First-principles data

Nb7Ni (space group Im-3m, no. 229), in the unit cell of V7Ni / WC / density of states within about 0.2 eV of the Fermi level 0.708 states/eV per atom / largest spin moment on one atom 0.000 μB
NbRu8 (space group I4/mmm, no. 139) / WC / calculated band gap 0.00 eV
CS14 (space group R-3m, no. 166) / HSE06+D3 / calculated band gap 3.63 eV
Co2NiCuAl4 (space group Pmm2, no. 25) / PBEsol+SOC / density of states within about 0.2 eV of the Fermi level 0.392 states/eV per atom
Pu4BiN3 (space group Pm-3m, no. 221) / PET-OMat-S (machine-learned potential) / lowest optical phonon at the zone centre (negative if imaginary) -169.7 cm⁻¹
Sr3HfGeO7 (space group I4mm, no. 107) / MACE-MPA-0 (machine-learned potential) / energy of formation -2.94 eV/atom
Nb3Al2Mo3 (space group Immm, no. 71) / PBEsol / lowest optical phonon at the zone centre (negative if imaginary) 77.13 cm⁻¹
SnO (space group Pnma, no. 62) / rev-vdW-DF2 / volume 19.2 Å³/atom; vs experiment: SnO (P4/nmm): volume = 17.48 Å³/atom (diffraction)
Sr3Zn2P4 (space group C2/m, no. 12) / SOGGA / energy of formation -0.84 eV/atom
YCr2Ge2 (space group I4/mmm) / PET-OMat-S (machine-learned potential) / lowest optical phonon at the zone centre (negative if imaginary) -110.1 cm⁻¹
TaSi5Ge6 (space group C222) / GFN1-xTB (tight binding) / lowest optical phonon at the zone centre (negative if imaginary) 47.96 cm⁻¹
Zn2Sb2O7 (space group C2/m, no. 12), uniaxial [001] strain of -1.2% / HSE06 / mean electron mass 0.30 m_e
P (space group Pa-3), at 4.5 GPa / MS1 (remark: doubtful) / density of states within about 0.4 eV of the Fermi level 0.311 states/eV per atom
Cu6Pb (space group R-3m, no. 166) / MACE-MPA-0 (machine-learned potential) / lowest optical phonon at the zone centre (negative if imaginary) 43.33 cm⁻¹
Sn2PtS6 (space group C2/m, no. 12), -1% isotropic strain within the (001) plane / HSE06+D3 / lattice constant a 13.22 Å / lattice constant b 3.572 Å / lattice constant c 8.560 Å / density 5.317 g/cm³ / mean distance to the nearest neighbour 2.447 Å / shortest distance from Sn to its first shell of neighbours 2.532 Å
AuSi4Sb2 (space group C2/m, no. 12), +2% isotropic strain within the (001) plane / r2SCAN / longest distance from Sb to its first shell of neighbours 3.113 Å / strain normal to the (001) plane -1.083 %